At the PBEsol level, Fe2AgGa3 (P4/mmm) (spins ferromagnetic) shows a cell parameter a of 2.834 Å, a lattice parameter c of 9.805 Å, a mass density of 9.042 g/cm3 and an average distance from each atom to its closest neighbor of 2.515 Å. At the MS-PBEl level, HfNb2MoC4 (C2/m, No. 12) (-1.5% uniaxial strain along [001]) shows a density of electronic states g(E) within roughly 0.2 eV on either side of the Fermi level of 0.409 states/eV per atom, a ΔE vs. the undeformed cell of 3.285 meV per atom and a uniaxial normal stress (compression negative) of -6.216 GPa. At the PBEsol level, Ti2SiMoC4 (P3m1) shows an elastic tensor component C33 of 341.5 GPa, an elastic tensor component C44 of 33.58 GPa, a Poisson's ratio (Voigt–Reuss–Hill average) of 0.367, a speed of sound (longitudinal, polycrystalline) of 7.727 km/s, an isotropic aggregate V_S of 3.540 km/s and a Debye temperature (elastic) of 517.2 K. According to PBEsol, TiTaRh5Pt (Pmm2, No. 25) (on the lattice of TiTaCo5Pt) has a density of electronic states g(E) within roughly 0.2 eV on either side of the Fermi level of 0.413 states/eV per atom, a polycrystalline shear modulus in the Voigt-Reuss-Hill approximation of 272.3 GPa, a VRH-averaged elastic modulus E of 707.2 GPa, a Poisson's ratio (Voigt–Reuss–Hill average) of 0.299, a speed of sound (longitudinal, polycrystalline) of 7.619 km/s and an isotropic aggregate V_S of 4.081 km/s. At the HSE06 level, yttrium monoaluminate (YAlO3) (Pnma, No. 62) (+1% biaxial strain in the (001) plane) shows a calculated smallest valence-to-conduction band gap at the same k-point of 7.546 eV, a ΔE vs. the undeformed cell of 2.017 meV per atom and a mean in-plane stress (negative in compression) of 3.701 GPa. According to PBEsol, La4PdAg3 (Pmm2, No. 25) has an incompressibility of 56 GPa. At the r2SCAN level, CaPb2Hf3O9 (Cmmm, No. 65) (at 4.5 GPa) shows an average volume per atom of 13 Å^3/atom. According to PBEsol, Pt2CoPdNi4Si4 (Pmm2, No. 25) has an average volume per atom of 12 Å^3/atom. At the HSE06 level, RbLi2BrCl2 (Immm) (+1.6% uniaxial strain along [010], other dimensions held) (remark: doubtful) shows a directionally averaged hole effective mass (harmonic mean) of 1.540 m_e. According to r²SCAN+SOC, lutetium polonide (LuPo) (Fm-3m, No. 225) has an E_form of -0.7 eV atom⁻¹. According to PBEsol, BaAgCuSb2 (P4/nmm, No. 129) has an incompressibility of 66 GPa. At the HSE06 level, B5P2AsSb2 (P1, No. 1) (P1 order with 56% unlike pairs) shows an average volume per atom of 14 Å^3/atom. According to r2SCAN, Li2CdGeSe2Te2 (Ama2, No. 40) has a total energy with respect to the Fmm2-ordered phase of 107.4 meV per atom. According to r²SCAN+D3(BJ), C5FeO5 (C2/c, No. 15) (+2% biaxial strain in the (001) plane, other dimensions held) has an effective mass of electrons of 3.99 m_e. According to PET-OMAD-S (machine-learned potential), Ti2Ta5 (I4/mmm, No. 139) has an average volume per atom of 17 Å^3/atom. At the optPBE-vdW level, mercuric cyanamide (HgCN2) (P2_1/c, No. 14) shows a calculated electronic band gap of 1.7 eV. At the PBEsol level, Y2Mn2Ga2B (C2/m, No. 12) (-1% biaxial strain in the (100) plane) shows a density of electronic states g(E) within roughly 0.2 eV on either side of the Fermi level of 0.587 states/eV per atom, a ΔE vs. the undeformed cell of 2.177 meV per atom and a mean in-plane stress (negative in compression) of -2.202 GPa. At the MACE-MPA-0 (machine-learned potential) level, BaSrTl4S4 (P2/m, No. 10) (remark: doubtful: it includes the strain energy of another functional's geometry) shows an E_form of -1.0 eV atom⁻¹. At the rev-vdW-DF2 level, Ac2SiI2 (P-3m1, No. 164) (+2% biaxial strain in the (0001) plane) shows an effective mass of electrons of 0.32 m_e. At the HSE06 level, Ag5Te2Cl (C2/m, No. 12) shows a calculated electronic band gap of 2.2 eV. According to LDA, cubic BaFeO3 (Pm-3m) has a net magnetization of 0.7 μB per atom. In experiments on it, the saturation moment per atom is 0.7 μB (cubic perovskite, powder, in a saturating field, magnetisation). According to AM05, Sc4Y3Te (Cmmm, No. 65) (remark: doubtful: it includes the strain energy of another functional's geometry) has an E_form of 0.1 eV atom⁻¹. According to mBEEF, GdAgOSe (P4/nmm, No. 129) has an average volume per atom of 19 Å^3/atom. According to HSE06, FrRbK2Cl4 (P2/m, No. 10) (on the lattice of CsRbK2Cl4) has an average distance from each atom to its closest neighbor of 3.231 Å and a mean distance d_avg of the 6 nearest atoms from the Fr site of 3.450 Å. At the PBEsol level, Pb3Be3S2Se4 (Cm, No. 8) shows a calculated smallest valence-to-conduction band gap at the same k-point of 1.347 eV. At the r²SCAN-L level, Cu2HgSiSeTe3 (Cm, No. 8) (Cm order with 50% unlike pairs) (remark: doubtful: it includes the strain energy of another functional's geometry) shows an E_form of -0.1 eV atom⁻¹. According to HSE06, GaSiO3 (P-31m, No. 162) (+1.5% shear strain between [1-100] and [0001]) has a calculated smallest valence-to-conduction band gap at the same k-point of 5.402 eV, a directionally averaged hole effective mass (harmonic mean) of 0.590 m_e, a ΔE vs. the undeformed cell of 0.373 meV per atom and a shear stress of 0.686 GPa. According to r2SCAN, Ta3Ru (P4/mmm, No. 123) (+1.5% biaxial strain in the (001) plane, other dimensions held) has an average distance from each atom to its closest neighbor of 2.812 Å, a shortest bond length from Ta to its first coordination sphere of 2.799 Å and a maximum distance from Ta to its first-shell neighbors of 3.379 Å. According to HSE06, Cu3S2Se (R3m, No. 160) has an E_form of -0.1 eV atom⁻¹. At the PET-OMat-S (machine-learned potential) level, TaPt (Pm-3m, No. 221) shows an average volume per atom of 17 Å^3/atom. According to r²SCAN+D3(BJ), BiIn2TiTe6 (Cm, No. 8) has an average volume per atom of 31 Å^3/atom. According to PBEsol+DMFT, V3MnGa2C2 (P-3m1, No. 164) (P-3m1 order with 0% unlike pairs) has a calculated electronic band gap of 0.0 eV.